1. K$_2$SF$_2$Cl$_4$ in #139, fixed K$_2$SeF$_2$Cl$_4$ cell: WC calculated band gap 2.12 eV
2. NiPt in #38: optPBE-vdW net magnetic moment μ 0.54 μB/atom; vs expt.: Ni0.5Pt0.5 (alloy, Fm-3m): saturation moment per atom = 0.22 μB (average moment per atom)
3. NaInHfF$_6$ in #149, (10$\bar{1}$0) in-plane biaxial strain of +1%: GLLB-SC calculated direct gap E$_g$,dir 7.685 eV
4. ordered In$_{0.75}$Ga$_{0.25}$Te$_{0.25}$S$_{0.75}$ in #6, (001) in-plane biaxial strain of -1%: r²SCAN mean atomic volume 25.7 Å3/atom
5. ordered Na$_{0.5}$Li$_{0.5}$NbSe$_2$ in #164: PET-OMat-S (machine-learned potential) C$_{44}$ 36.04 GPa, Poisson's ratio (Hill) 0.249, longitudinal sound speed in the polycrystalline material 4.601 km s⁻¹, polycrystalline transverse sound velocity 2.660 km s⁻¹, Debye temperature Θ$_D$ from the average sound velocity 325.4 K
6. C$_4$Cl$_4$S$_3$ in #2, P = 3 GPa: HSE06+D3 electron effective mass 1.07 mₑ
7. PbZnSSe in #166: GGA-PBEsol DOS near E$_F$ (about ±0.2 eV) 0.038 states/eV per atom
8. Mn2B in I4/mcm, at 6 GPa: r²SCAN relative volume change -1.663 %
9. Sc$_2$NiCu$_2$ in #139: r²SCAN+rVV10 calculated band gap 0.00 eV
10. Ag$_3$In$_2$ in #164: MS0 calculated band gap 0.00 eV
11. C$_2$H$_2$N$_6$O$_4$ in #14, P = 4 GPa: r²SCAN+D3(BJ) mean atomic volume 9.3 Å3/atom; vs expt.: C2H2N6O4 (P21/c) at ambient pressure: volume = 11.47 Å³/atom (293 K, diffraction)
12. LaSm$_5$IrSe$_2$ in #38: MACE-MPA-0 (machine-learned potential) mean atomic volume 26.6 Å3/atom
13. Ti$_2$WAl$_2$ in #12, P = 5 GPa: BEEF-vdW DOS near E$_F$ (about ±0.2 eV) 0.709 states/eV per atom
14. rutile SnO2 in P42/mnm, -0.8% uniaxial strain along [110]: HSE average transverse strain 0.111 %
15. LiAl2TaO6 in R-3: r²SCAN mean atomic volume 10.1 Å3/atom
16. Fe$_9$Al$_8$In$_4$ in #1, +2.25% equibiaxial strain in (100), other strain components zero: HSE net magnetic moment μ 0.99 μB/atom
17. Sr$_5$La in #123: PBEsol+D3(BJ) DOS near E$_F$ (about ±0.2 eV) 1.295 states/eV per atom
18. VRuCoIn in #99: r²SCAN mean atomic volume 14.3 Å3/atom
19. SbGa3Se6 in P21/m, on the lattice of SbAs3Se6: r²SCAN+D3(BJ) calculated direct gap E$_g$,dir 1.002 eV
20. Pt8GaGe2 in Immm: r²SCAN formation energy per atom -0.35 eV atom⁻¹
21. C12H12Cl4AgN2 in P-1, #2: r²SCAN+D3(BJ) (remark: doubtful: a missing or small moment may come from starting with too little spin, or none) DOS near E$_F$ (about ±0.4 eV) 0.082 states/eV per atom
22. PdPtAgZn in #139: r²SCAN+SOC DOS near E$_F$ (about ±0.2 eV) 0.330 states/eV per atom
23. AgNaZn3O4 in Cm: r²SCAN mean bond length between the Ag site and its 2 nearest neighbours 2.369 Å
24. ordered Mg$_{0.5}$Zn$_{0.5}$Na$_2$SiSe$_4$ in #38, P = 1 GPa: HSE electron effective mass 0.23 mₑ